Simulation summary

r2SCAN run on ordered PdIn0.8Ga0.2 (space group P4/mmm, #123) finished: share of sunlight that a flat surface absorbs = 30 %, plasmonic quality −ε1/ε2 at 633 nm = 0.63, reflectance at 633 nm = 53 %, transmittance of daylight through a film 10 nm thick = 44 %, contrast of the reflectance between polarisations at 633 nm = 1 points, ratio of the second-greatest to the greatest of the three principal plasma energies = 1
HSE06 run on RbNaBr6 (space group P2/m) finished: calculated band gap = 3.08 eV
r2SCAN run on Zn3Au2K (space group P6/mmm, #191) finished: magnetic moment = 0.00 μB per atom
r²SCAN+rVV10 run on Hf2N2S (space group P-3m1, #164) finished: static dielectric constant = 22.0
r²SCAN+rVV10 run on Au3RbCs2P2 (space group R-3m, #166) finished: density = 6.77 g/cm³, energy above competing phases = 30 meV/atom, cohesive energy = 3.17 eV/atom
the Bethe-Salpeter equation (on r²SCAN's bands) run on K2Al2Sb2O7 (space group P-3m1), gap: G0W0 finished: binding energy of the lowest singlet exciton by the Bethe-Salpeter equation = 1.085 eV, height of the first bright exciton above the lowest singlet = 0.000 meV, total oscillator strength of the first bright exciton = 4.75 per nm³, best-polarised oscillator strength of the first bright exciton = 7.1 per nm³, height of the lowest singlet exciton above the lowest triplet = 759.3 meV
r2SCAN run on AuSb7Te (space group P3m1, #156) finished: volume = 29.2 Å³ per atom
r2SCAN run on Heusler AlHfCu2 (space group Fm-3m, #225) finished: density = 9.45 g/cm³, states at Fermi level = 0.29 per eV per atom
r²SCAN+rVV10 run on HBO2 (metaboric acid) (space group P21, #4) finished: magnetic moment = 0.00 μB per atom
r2SCAN run on Li2AlBS4 (space group I-4) finished: density = 2.15 g/cm³, energy above competing phases = 28 meV/atom, cohesive energy = 4.26 eV/atom
PBEsol run on Nb2GaC MAX phase (space group P63/mmc) finished: phonon-limited resistivity at 300 K along the best direction = 16.83 μΩ cm, ratio of the highest to the lowest resistivity by direction = 2.47, phonon-limited resistivity at 77 K by Ziman's formula = 2.50 μΩ cm, rise of the phonon-limited resistivity with temperature at 300 K = 0.40 % per K, Drude lifetime of the electrons at 300 K = 11.4 fs, plasma energy in PBEsol = 4.52 eV
PBEsol run on delta-TiH2 (space group Fm-3m) finished: formation energy = -0.59 eV per atom; vs measured: formation enthalpy -130.3 kJ/mol (reaction calorimetry with H2 gas at 323 K)
r²SCAN+rVV10 run on Be2ZnHgTe4 (space group I-4, #82) finished: density = 6.25 g/cm³, energy above competing phases = 15 meV/atom, cohesive energy = 2.92 eV/atom
r2SCAN run on Tb2Rh3In (space group R-3m) finished: volume = 19.1 Å³ per atom
r2SCAN run on AlSbO4 (aluminium antimonate) (space group Cmmm, #65) finished: electron effective mass = 0.33 electron masses
r²SCAN+rVV10, averaged at 300 K run on NbNaS2 (space group P-6m2, #187) finished: mean hole mass = 0.67 mₑ
r²SCAN+rVV10 run on HgCs2O (space group R3m, #160) finished: magnetic moment = 0.00 μB per atom
HSE06 run on ZnBaRaN2 (space group P4/nmm, #129) finished: calculated band gap = 1.26 eV
r2SCAN run on AlN (aluminium nitride) (space group Fm-3m, #225) finished: volume = 8.2 Å³ per atom; vs measured: AlN (P63mc): volume 10.43 Å³/atom (diffraction)
r2SCAN run on perovskite strontium hafnium sulfide (space group Pnma, #62) finished: magnetic moment = 0.00 μB per atom
r²SCAN+rVV10 run on CuPH2 (space group P4222, #93) finished: formation energy = 0.05 eV per atom
r²SCAN+rVV10 run on HgBiKSe3 (space group Cmcm, #63) finished: magnetic moment = 0.00 μB per atom
r2SCAN run on Al2OsLi (space group P4/mmm, #123) finished: magnetic moment = 0.00 μB per atom
r2SCAN run on Cd4Cs3As4 (space group I4/mmm, #139) finished: formation energy = -0.47 eV per atom
r²SCAN+rVV10 run on Cu2Rh2Sb (space group R-3m, #166) finished: volume = 14.3 Å³ per atom
r2SCAN run on Al6Rh4Y (space group P-6m2, #187) finished: density = 6.25 g/cm³, energy above competing phases = 167 meV/atom, cohesive energy = 5.18 eV/atom, states at Fermi level = 0.37 per eV per atom
PBEsol run on brannerite-type ZnV2O6 (space group C2/m) finished: electronic permittivity = 6.03, lowest optical vibration at Γ = 70 cm⁻¹, highest vibration at Γ, with the longitudinal shift = 956 cm⁻¹, total width of the hyperbolic ranges = 634 cm⁻¹
r2SCAN run on Ga7PtFeSc (space group I4mm, #107) finished: volume = 16.8 Å³ per atom
r2SCAN run on Ir3MgB (space group Pm-3m, #221) finished: volume = 13.7 Å³ per atom
an optimally tuned hybrid (PBE-based, with a spin-orbit correction) run on GaLiSi2O6 clinopyroxene (space group C2/c, #15) finished: calculated excess of the least direct gap over the band gap, by the optimally tuned hybrid = 0.16 eV
r2SCAN run on antiperovskite La3InN (space group Pm-3m) finished: resistivity at 300 K of a square wire 8 nm wide in r2SCAN = 58.2 μΩ cm
r²SCAN+rVV10 run on CsSb2Br5Cl2 (space group Fmm2, #42) finished: volume = 35.2 Å³ per atom